First-principles data

[WC] (100)-oriented PtNiGeSi surface in Pmn21, No. 31, film 7.1 angstroms in thickness (remark: doubtful: it includes the strain energy of another functional's geometry): surface energy = 1.77 J/m²
[DFT (PBEsol)] (100)-oriented Mn2SiGe surface in P21, No. 4, film 13.7 angstroms in thickness: net moment = 0.69 μB per atom
[PBE+D3(BJ)] bulk Janus 3R-MoSSe: calculated smallest direct gap = 1.647 eV
[DFT (PBEsol)] MgZnPI in P3m1, No. 156: volume = 27.8 Å³ per atom
[PET-OMat-S+D3(BJ) (machine-learned potential)] Te (tellurium) in P3121, No. 152, (0001) slab, film 10.0 angstroms in thickness: surface energy = 0.55 J/m²
[r2SCAN meta-GGA] SrHfCO in R3m, P substituting for O, 1 in 7 (remark: doubtful): net spin moment of the cell = 0.481 μB, largest spin moment on one atom = 0.060 μB
[DFT (PBEsol)] PbSnSe2 in R-3m, No. 166: energy of formation = -0.48 eV per atom
[DFT (PBEsol)] Cu2NF in P-4m2, No. 115, O_F center, 25% O doping: density of states within about 0.4 eV of the Fermi level = 0.363 states/eV per atom
[revPBE] Li2PdO2 in Immm, No. 71: calculated band gap = 1.30 eV
[RPBE] Ba2Pb2ZrNb3O12 in I4mm (remark: doubtful: it includes the strain energy of another functional's geometry): energy of formation = -2.41 eV per atom
[LAK] CdBe4Se5 in I-4m2, No. 119: calculated band gap = 3.21 eV
[DFT (PBE)] InBP2 in P-4m2, No. 115, Ge_B center, substituted fraction x = 1/8: lattice constant a = 3.675 Å, lattice constant c = 5.579 Å, mean distance from the doped site to its 4 nearest neighbours = 2.503 Å, change in volume per atom = 4.244 %
[PET-OMAD-S+D3(BJ) (machine-learned potential)] GeAsSe in Pnna, No. 52: volume = 23.2 Å³ per atom [experiment: volume 24.94 Å³/atom (diffraction)]
[r2SCAN meta-GGA] (010)-oriented In2SbAs surface in Cm, No. 8, film 6.7 angstroms in thickness (remark: doubtful: it includes the strain energy of another functional's geometry): surface energy = 0.52 J/m²
[DFT (PBEsol)] Mg2Zn2Te3Se in R3m: volume = 29.0 Å³ per atom
[WC] B2 PdCu in Pm-3m, No. 221: mean Fermi velocity = 3.639 10⁵ m/s